DFT results

We ran DFT-HSE06 on W2Al [P-3m1] and found that its B_0 is 250 GPa.
We ran DFT (LDA) on GeSeS [P2/m] and found that its B_0 is 42 GPa.
When Zn₂PtY₃ [P4/mmm] is calculated with DFT-HSE06, the B_0 is 76 GPa.
When NiSrTeO₆ [P312] is calculated with SevenNet-0+D3(BJ) (machine-learned potential), the B_0 is 89 GPa.
We ran MACE-MPA-0 (machine-learned potential) on Cs2Ag2HfSe3S [P1] and found that its B_0 is 21 GPa.
We ran SevenNet-l3i5 (machine-learned potential) on Mo₅WC₆ [P6̄m2] and found that its B_0 is 377 GPa.
We ran PET-MAD-S 1.6 (machine-learned potential) on ZnAuCuGeTe₄ [I4̄] and found that its B_0 is 53 GPa.
When La₄GeP [P4/mmm] is calculated with DFT-PBEsol, the B_0 is 58 GPa.
When HfV2C3 [P-3m1] is calculated with DFT-PBEsol, the B_0 is 293 GPa.
We ran DFT-PBEsol on CaSrO₄ [C2] and found that its B_0 is 86 GPa.
We ran DFT-PBEsol on AuWZr₂ [Fm3̄m] and found that its B_0 is 169 GPa.
We ran DFT-PBEsol on SnAlRe [P4/nmm] and found that its B_0 is 166 GPa.
We ran DFT-PBEsol on Zn₄BeSeTe₄ [Imm2] and found that its B_0 is 54 GPa.
When SnIn₂Te [I4̄2d] is calculated with DFT-PBEsol, the B_0 is 36 GPa.
When manganese silicide (MnSi) [Pm3̄m] is calculated with DFT (LDA), the B_0 is 262 GPa. Experimentally, MnSi (P213) has a bulk modulus of 164 GPa.
When IrNaRb₂Cl₆ [I4/m] is calculated with DFT-r2SCAN, the B_0 is 26 GPa.
We ran DFT-PBEsol on ZnAu₃La₂ [Pmm2] and found that its B_0 is 81 GPa.
We ran PET-OMAD-S (machine-learned potential) on Ba3Li2Zn [P4/mmm] and found that its B_0 is 13 GPa.
When PdCaF₆ [Fm3̄m] is calculated with DFT-HSE06, the B_0 is 58 GPa.
We ran DFT-PBEsol on Ca2GdO3 [P-3m1] (remark: not the ground state) and found that its B_0 is 126 GPa.
When ZnRb₂SiTe₄ [I4̄2m] is calculated with DFT-PBEsol, the B_0 is 20 GPa.
We ran MACE-MPA-0 (machine-learned potential) on Al₂PtIr [P4/mmm] and found that its B_0 is 246 GPa.
When Ta₂HfC₃ [Immm] is calculated with SevenNet-0 (machine-learned potential), the B_0 is 303 GPa.
When Al₃CuRh [I4mm] is calculated with MACE-MPA-0 (machine-learned potential), the B_0 is 112 GPa.
We ran PET-MAD-S 1.6 (machine-learned potential) on InGaAl2Sb4 [P3m1] and found that its B_0 is 48 GPa.
We ran SevenNet-l3i5 (machine-learned potential) on SnCoLa₃ [Pm3̄m] and found that its B_0 is 47 GPa.
We ran PET-MAD-S 1.6+D3(BJ) (machine-learned potential) on ThCdK₂Te₃S [Pm] and found that its B_0 is 23 GPa.
We ran PET-OMAD-S (machine-learned potential) on PtMg₂ [C2/c] and found that its B_0 is 87 GPa.
We ran DFT-HSE06 on CaAuMnSi2 [I-4m2] and found that its B_0 is 86 GPa.
When Cu6In2N [Fm-3m] is calculated with DFT-r2SCAN, the B_0 is 127 GPa.
We ran DFT-PBEsol on Al₂GaAs₂Sb [P3m1] and found that its B_0 is 63 GPa.
We ran DFT-HSE06 on GaTa₄C₂P [P6̄m2] and found that its B_0 is 227 GPa.